First-principles data

According to PET-OMat-S (machine-learned potential), Cu2BrI (space group R3m) has an elastic constant C44 of 9.90 GPa. According to r²SCAN, W2SSe3 (space group P3m1) has a calculated band gap of 0.93 eV. At the SevenNet-l3i5 (machine-learned potential) level, GaAlN2 (space group Cm) (Cm ordering, 44% unlike pairs) shows a volume of 11.2 Å³/atom. According to LDA, Sn2BiTaO6 (space group R-3) (with the lattice vectors of Pb2BiTaO6) (remark: doubtful) has an electron effective mass of 1.00 m_e. According to r2SCAN+rVV10, Ag2InScO4 (space group P-3m1) (-1% (0001) biaxial strain) has a calculated smallest direct gap of 2.096 eV. According to PBEsol, Zr5SSe9 (space group P3m1) (remark: doubtful: it includes the strain energy of another functional's geometry) has a formation energy of -1.37 eV/atom. At the AM05 level, NbP (space group P63/mmc) shows a calculated band gap of 0.00 eV. As measured, NbP (I41md) has a band gap of 0 eV (a metal, no gap). At the r²SCAN level, SnGeO4 (space group P321) shows a calculated band gap of 2.91 eV. At the PBE+D3(BJ) level, NaLiH2 (space group P4/mmm) (-2% (001) biaxial strain) shows a hole mass (harmonic mean over directions) of 0.637 m_e, an energy relative to the unstrained cell of 2.261 meV/atom and a mean in-plane stress, positive in tension of -1.723 GPa. According to PBE, Rb2PtC2 (space group P-3m1) has a volume of 27.2 Å³/atom. In the lab, it shows a volume of 26.08 Å³/atom (diffraction). According to LDA, wurtzite InN (space group P63mc) (+1.6% biaxial strain in the (0001) plane) has an energy relative to the unstrained cell of 5.757 meV/atom and a mean in-plane stress, positive in tension of 4.079 GPa. According to PBE, Rb2Ge2Cl3Br3 (space group P-4m2) has a hole mass (harmonic mean over directions) of 0.041 m_e. According to CHGNet 0.3.0 (machine-learned potential), Mn6AlGaC2 (space group Fm-3m) (+1.6% uniaxial strain along [111]) has an energy relative to the unstrained cell of 0.624 meV/atom and a uniaxial stress, positive in tension of 1.119 GPa. At the PBEsol level, a sheet of TaMoSe3Te (-1% biaxial strain in its plane) (remark: doubtful) shows a work function of 5.38 eV. According to LDA, TlGaSSe (space group P-6m2) has a formation energy of -0.38 eV/atom. According to MACE-MPA-0 (machine-learned potential), CaAg4Bi2 (space group R-3m) has a formation energy of -0.18 eV/atom.